First-principles data

1. TiMo2Te6 (C2/m): r2SCAN+rVV10 volume 26.6 Å³/atom
2. AcSeI (P4/nmm): r2SCAN+rVV10 volume 37.5 Å³/atom
3. C10H9NO2Se (P-1): r2SCAN+rVV10 volume 9.7 Å³/atom [experiment: volume 10.50 Å³/atom (298 K, diffraction)]
4. divanadium hydride (I41/amd): DFT (r2SCAN) volume 9.5 Å³/atom
5. Ba2CuMgMo2F14 (C2/c): r2SCAN+U volume 13.8 Å³/atom
6. LaRuPdGe2 (I-4m2): DFT (r2SCAN) volume 19.0 Å³/atom
7. ZrCu5Zn7 (Imm2): DFT (r2SCAN) volume 13.6 Å³/atom
8. Nd2CoMnO6 (P21/c): r2SCAN+U volume 11.6 Å³/atom
9. RbNpS2 (R-3m): r2SCAN+rVV10 volume 28.7 Å³/atom
10. Ba2Pd3AuGe4 (P-4m2): DFT (r2SCAN) volume 21.5 Å³/atom
11. Cs2KDyCl6 (Fm-3m): r2SCAN+rVV10 volume 33.9 Å³/atom
12. CoP2O7 (P21/c): r2SCAN+U volume 11.4 Å³/atom